Simulation summary

| compound | space group | case | theory | remark | result | experimental value |
|---|---|---|---|---|---|---|
| rhombohedral TaMo4 | R-3m | - | LAK | doubtful: it includes the strain energy of another functional's geometry | E_form 0.37 eV per atom | - |
| rhombohedral scandia | R-3c | at 4 gigapascals | rigid-ion Morse (force field) | - | average volume per atom 11.5 Å3/atom | Sc2O3 (Ia-3) at ambient pressure: volume = 11.80 Å³/atom (diffraction) |
| hexagonal Sc2AlP3 | P-6m2 | at 5 gigapascals | LDA | - | average volume per atom 16.6 Å3/atom | - |
| LaYAl2O6 | Imm2 | +1% biaxial strain in the (001) plane | PBE | - | maximum first-shell bond length around oxygen 1.969 Å; perpendicular strain ε⊥ along the (001) normal -0.539 % | - |
| hexagonal V2InC | P63/mmc | +3% [1-100] uniaxial strain, lateral dimensions fixed | PBEsol | - | mean NN distance 2.245 Å; shortest V nearest-neighbour distance 2.025 Å; maximum first-shell bond length around vanadium 2.052 Å | - |
| antiperovskite Ca3PbO | Pm-3m | - | revPBE+D3(BJ) | without LO-TO splitting | highest optical phonon frequency at Γ 297 cm-1 | - |
| hexagonal TaMnB4 | P63mc | ferromagnetic order | PBE | - | magnetization M 0.23 Bohr magnetons per atom | - |
| rhombohedral YSc2Al2N5 | R-3m | - | PBE | - | electron effective mass 0.32 m_0 | - |